{"compound": "Sb2Te3 (antimony telluride)", "space_group": "R-3m", "system": "(0001) plane strained biaxially by -4.5%, remaining dimensions unchanged", "method": "LDA", "lowest ω_opt(Γ) (< 0 if imaginary) [1/cm]": 59.44}
{"compound": "ordered Sc0.75In0.25N", "space_group": "C2/m", "system": "+1.5% [001] uniaxial strain, lateral dimensions fixed", "method": "PBE", "average nearest-neighbor distance ⟨d_NN⟩ [angstrom]": 2.252, "smallest first-neighbour distance of nitrogen [angstrom]": 2.206, "maximum distance from N to its first-shell neighbors [angstrom]": 2.354}
{"compound": "ordered Ge0.5Si2.5N4", "space_group": "I-4", "system": "(100) plane strained biaxially by +2.25%, remaining dimensions unchanged", "method": "HSE06@PBE", "theoretical electronic band gap [eV]": 4.6}
{"compound": "Hf2ZrNb2N5", "space_group": "R3m", "system": "+3.6% uniaxial deformation along [11-20]", "method": "PET-OMAD-S (machine-learned potential)", "volume [Å^3/atom]": 11}
{"compound": "Sn4SSeTe2", "space_group": "Pm", "method": "rVV10", "length of lattice vector a [angstrom]": 4.760, "unit-cell parameter b [angstrom]": 4.335, "unit-cell parameter c [angstrom]": 12.07, "volumetric mass density [g/cm3]": 5.607, "average nearest-neighbor distance ⟨d_NN⟩ [angstrom]": 2.812, "∠(a, c) of the conventional cell [deg]": 90.37}
{"compound": "ordered Ti0.5Zr0.5N", "space_group": "P4/mmm", "system": "pressure: 8 GPa", "method": "PBE", "volume [Å^3/atom]": 11}
{"compound": "Al4P3Bi", "space_group": "Amm2", "method": "WC", "remark": "doubtful: it includes the strain energy of another functional's geometry", "E_f [eV atom⁻¹]": -0.3}
{"compound": "GaAl2PAs2", "space_group": "I-4m2", "method": "PBE", "length of lattice vector a [angstrom]": 4.008, "unit-cell parameter c [angstrom]": 16.93, "volumetric mass density [g/cm3]": 3.719, "average nearest-neighbor distance ⟨d_NN⟩ [angstrom]": 2.440, "smallest first-neighbour distance of gallium [angstrom]": 2.476, "maximum distance from Ga to its first-shell neighbors [angstrom]": 2.476}
{"compound": "ScBN2", "space_group": "P3m1", "method": "rev-vdW-DF2", "E_f [eV atom⁻¹]": -0.7}
{"compound": "Cs2PtBr6 (cesium hexabromoplatinate)", "space_group": "Fm-3m", "system": "lattice parameters set to Cs2PtCl6 values", "method": "r2SCAN", "theoretical direct band gap [eV]": 1.357, "measured": "unstrained Cs2PtBr6 (Fm-3m): optical gap 1.88 eV (powder)"}
{"compound": "YScInN3", "space_group": "P3m1", "method": "GW (G0W0 from PBE)", "theoretical direct band gap [eV]": 2.946}
{"compound": "La2AlLuO6", "space_group": "P3m1", "method": "PBE", "volume [Å^3/atom]": 14}
{"compound": "Al3As2Sb", "space_group": "Imm2", "system": "+0.8% uniaxial deformation along [100]", "method": "LDA", "E_strain [meV atom⁻¹]": 0.487, "uniaxial normal stress (compression negative) [GPa]": 0.803}
{"compound": "BAl3As4", "space_group": "Amm2", "method": "LDA", "hole effective mass m_h* harmonically averaged over directions [m_e]": 0.182}
{"compound": "MgSiAs2 (magnesium silicon arsenide)", "space_group": "Pna21", "method": "PBE+D3", "remark": "doubtful: it includes the strain energy of another functional's geometry", "E_f [eV atom⁻¹]": -0.3}
{"compound": "GaAlO3", "space_group": "R-3c", "system": "lattice parameters set to InAlO3 values", "method": "HSE06@PBE", "theoretical electronic band gap [eV]": 3.7, "measured": "GaAlO3 (alloy, R-3c): band gap 6.45 eV (film, XPS energy-loss onset)"}
{"compound": "PbZn5S6", "space_group": "P3m1", "method": "PBEsol+U", "volume [Å^3/atom]": 20}
{"compound": "Zr2FeBiTe2", "space_group": "P-4m2", "system": "+3% biaxial strain in the (001) plane", "method": "LDA", "net magnetic moment μ [μ_B/atom]": 0.3}
{"compound": "InS (indium monosulfide)", "system": "two-dimensional crystal", "method": "rev-vdW-DF2", "EA [eV]": 5.0}
{"compound": "B2 TiPt", "space_group": "Pm-3m", "method": "r2SCAN", "DOS within ~0.2 eV of E_F [states/eV per atom]": 1.264, "average electron speed at the Fermi level [10⁵ m/s]": 4.215}
{"compound": "Ba2YInSe5", "space_group": "Cmc21", "system": "(001) plane strained biaxially by +4.5%, remaining dimensions unchanged", "method": "PBEsol", "remark": "doubtful: two programs disagree under PBEsol", "E_strain [meV atom⁻¹]": 28.98}
{"compound": "TiTaC2", "space_group": "P4/mmm", "system": "-1% uniaxial strain along [100]", "method": "MACE-MPA-0 (machine-learned potential)", "lowest ω_opt(Γ) (< 0 if imaginary) [1/cm]": 192.7}
{"compound": "Li2AuSn", "space_group": "F-43m", "system": "lattice parameters set to Li2AuGe values", "method": "PBEsol", "lowest ω_opt(Γ) (< 0 if imaginary) [1/cm]": 160.9}
{"compound": "SrSnO3 (strontium stannate)", "space_group": "P4/mbm", "system": "-1.5% isotropic strain within the (001) plane", "method": "rigid-ion Morse (force field)", "volume [Å^3/atom]": 13, "measured": "unstrained SrSnO3 (Pnma): volume 13.07 Å³/atom (diffraction)"}